DFT results

| Formula | Space group | System | Method | Remark | K0 [GPa] | experimental value |
|---|---|---|---|---|---|---|
| orthorhombic KLaO6Ru2 | Amm2, no. 38 | - | PBEsol | - | 170 | - |
| vacancy-ordered double perovskite cesium chloroplatinate | - | - | PBE | - | 17 | - |
| tetragonal FePd | P4/mmm, no. 123 | on the lattice of NiFe | PBEsol | - | 476 | - |
| monoclinic Fe4Ni3Pt | C2/m, no. 12 | - | EAM (force field) | - | 158 | - |
| vacancy-ordered double perovskite caesium hafnium iodide | - | - | PBE | - | 7 | - |
| InAlAsSb | Pmm2 | - | PBE+D3(BJ) | - | 54 | - |
| cubic Cs2NbO6Ta | Fm-3m, no. 225 | - | MACE-MPA-0 (machine-learned potential) | - | 166 | - |
| rhombohedral IMg2P | R3m, no. 160 | - | PBE+D3 | - | 27 | - |
| tetragonal Ba3HfO9Sn2 | P4/mmm, no. 123 | - | MACE-MPA-0 (machine-learned potential) | - | 141 | - |
| rhombohedral Mo4TaW2Zr | R-3m, no. 166 | - | PET-OMat-S (machine-learned potential) | - | 227 | - |
| orthorhombic Al4Cu2NiPt | Pmm2, no. 25 | - | PET-OMat-S (machine-learned potential) | - | 141 | - |
| tetragonal AsHMg2 | P4/mmm, no. 123 | - | PBE | - | 58 | - |
| body-centered cubic lithium metal | - | - | PBEsol | - | 13 | bulk modulus = 11.6 GPa (experimental value quoted from Kittel's table) |
| orthorhombic titanium orthosilicate (TiSiO4) | Cmmm, no. 65 | - | PBEsol | - | 257 | - |
| tetragonal Mn2Sn3Sr2Zn | I4mm, no. 107 | - | SevenNet-0 (machine-learned potential) | - | 27 | - |
| tetragonal lithium aluminum oxide (LiAlO2) | P4_12_12, no. 92 | - | PBEsol | - | 96 | - |
| tetragonal CdHg4SeTe4 | I-4, no. 82 | - | SevenNet-l3i5 (machine-learned potential) | - | 35 | - |
| monoclinic As2B3In3P4 | Cm, no. 8 | - | PET-OMAD-S (machine-learned potential) | - | 80 | - |
| L12 ScGa3 | Pm-3m | - | PBEsol | - | 84 | - |
| GaAlNP | P3m1 | - | PBEsol | - | 119 | - |
| tetragonal AsCa6Cl6P | P4/mmm, no. 123 | - | PBE | - | 39 | - |
| Cu3In2ScO6 | P-3m1 | - | PBEsol | - | 139 | - |
| AuCu3-type In3Y | Pm-3m, no. 221 | - | vdW-DF-cx | - | 62 | - |
| cubic NaSn3 | Pm-3m, no. 221 | - | MACE-MPA-0 (machine-learned potential) | - | 42 | - |
| tetragonal AlIn2P3 | I-4m2, no. 119 | - | LDA | - | 75 | - |
| monoclinic Hf3S5Se3Zr | Cm, no. 8 | - | PET-OMat-S+D3(BJ) (machine-learned potential) | - | 39 | - |
| fcc ruthenium metal | - | - | MACE-MPA-0 (machine-learned potential) | - | 322 | Ru (P63/mmc): bulk modulus = 316 GPa |
| L12 Pt3Mn | Pm-3m | - | PET-OMat-S (machine-learned potential) | - | 189 | - |
| trigonal Ag2Co | P-3m1, no. 164 | - | EAM (force field) | not the ground state | 132 | - |
| body-centered cubic tungsten | - | - | MACE-MPA-0 (machine-learned potential) | - | 368 | bulk modulus = 311 GPa (bcc, single crystal, 300 K, adiabatic) |
| rock-salt scandium monoselenide | Fm-3m, no. 225 | - | PBE | - | 82 | - |
| trigonal Mg2Se3Te3Zn4 | P3m1, no. 156 | - | MACE-MPA-0+D3(BJ) (machine-learned potential) | - | 49 | - |